Ca3N (P63/mcm) | SOGGA | density of electronic states g(E) within roughly 0.4 eV on either side of the Fermi level: 0.555 states/eV per atom
L10 CoPt (P4/mmm) | mBEEF | density of electronic states g(E) within roughly 0.4 eV on either side of the Fermi level: 0.827 states/eV per atom | DOS spin polarization near EF: -62.75 % | largest single-site spin moment (m_max): 2.170 μ_B [expt.: ordered moment = 1.7 μB (for Co, on a powder)]
Ta2RuCo5 (#65), Ag on the Ru site (AgRu), on 1 of 4 sublattice sites | HSE12s | density of electronic states g(E) within roughly 0.4 eV on either side of the Fermi level: 0.290 states/eV per atom
Pd2PtAu7Ag (#8) | r2SCAN | density: 17.03 g/cm^3 | mean nearest-neighbor separation: 2.834 Å | lattice constant a: 14.62 Å | length of lattice vector b: 4.079 Å | length of lattice vector c: 6.419 Å | conventional unit cell angle β: 105.2 °
Na2ScAgF6 (#146), H on the F site (HF) (4-fold site), on 1 of 24 sublattice sites | SevenNet-l3i5 (machine-learned potential) | substitution energy E_sub: 4.77 eV
WTiMo2S8 (#25) | r2SCAN+D3(BJ)-ATM+SOC | density of electronic states g(E) within roughly 0.4 eV on either side of the Fermi level: 0.274 states/eV per atom
CsLaPbF6 (#143), neutral interstitial Li atom (Li_i), periodic cell with 27 atoms | DSH (remark: doubtful: a hybrid seldom loses a moment, so this one has probably kept a false state from its start) | calculated largest gap near EF: 5.839 eV | calculated E_LUMO − E_HOMO: 0.000 eV | net magnetic moment of the simulation cell (spin only): 0.000 μ_B | largest single-site spin moment (m_max): 0.000 μ_B
SrCa3Rh (#166), Zr on the Ca site (ZrCa), on 1 of 21 sublattice sites | HISS | density of electronic states g(E) within roughly 0.4 eV on either side of the Fermi level: 0.609 states/eV per atom
Ra2GeO4 (I4/mmm), (001) surface, 13.3 Å film | HSE06 | calculated band gap Eg: 2.88 eV
reidite (zirconium silicate) (#88), Pt on the Si site (PtSi), on 1 of 8 sublattice sites | GW (G0W0 from r2SCAN) | calculated largest gap near EF: 3.635 eV | calculated E_LUMO − E_HOMO: 3.635 eV [expt.: undoped ZrSiO4 (I41/amd): band gap = 7.1 eV (estimate from synchrotron-excited luminescence spectra)]
hexagonal triuranium octoxide, (10-10) surface, 11.7 Å thick film | HISS | net magnetic moment μ: 0.18 Bohr magnetons per atom
Cs2TaBr6 (Fm-3m) | SOGGA (remark: doubtful: it includes the strain energy of another functional's geometry) | enthalpy of formation: -1.45 eV/atom
Y6Ag4AlGa (#139) | r2SCAN | average volume per atom: 23.6 Å³ per atom
WMoSeTe3 (Pmm2), neutral Te vacancy (site 3 of 3), 24-atom cell, from the pure elements | rVV10 | formation energy E_f: 2.41 eV
ZrCd3 (#221), neutral Cd antisite on the Zr site (CdZr), supercell of 32 atoms, under cadmium-rich conditions | PBEsol | formation energy E_f: 0.41 eV
Pu2TaRh9 (#164) | PBEsol | bulk modulus K: 256 GPa
DyAu2Al2 (#129) | PET-OMat-S (machine-learned potential) | min. optical phonon freq. at Γ (imag. as negative): 46.29 1/cm
Sc2NiAg (#123), (110) surface, 9.0 Å thick film | r2SCAN+rVV10 | surface energy γ: 1.44 J m⁻²
Sc6SiTe5 (#12), (010) surface, 18.3 Å thick film | PBEsol | density of electronic states g(E) within roughly 0.2 eV on either side of the Fermi level: 0.648 states/eV per atom
Sr4Ni2Pt6Si7Ge (#121) | PBEsol | average volume per atom: 17.7 Å³ per atom
Mg3PdCu (#63) | r2SCAN | lattice constant a: 4.476 Å | length of lattice vector b: 16.81 Å | length of lattice vector c: 4.474 Å
Cd3Zn3S2Se4 (#156), neutral Cd antisite on the Zn site (CdZn) (next to 3 S and 1 Se), periodic cell with 48 atoms | DD-RSH-CAM | calculated largest gap near EF: 2.265 eV | calculated E_LUMO − E_HOMO: 2.265 eV
MgSn2O3 (#25), sheet, 2L | HISS+SOC | calculated lowest direct band-gap energy E_dir: 2.431 eV
Hf3Ni2Zn9 (#71) | PET-OMat-S (machine-learned potential) | bulk modulus K: 115 GPa